Computed values

Compound & Symmetry & System & measured & Method & Volume [A^3/atom] \\
\hline
ordered Cd1.5Zn1.5CTe & Cmm2, No. 35 & +2.4% (001) biaxial strain & - & DFT-PBE & 21 \\
β-cobalt metal & - & - & volume 11.17 Å³/atom (diffraction) & DFT-PBEsol & 10 \\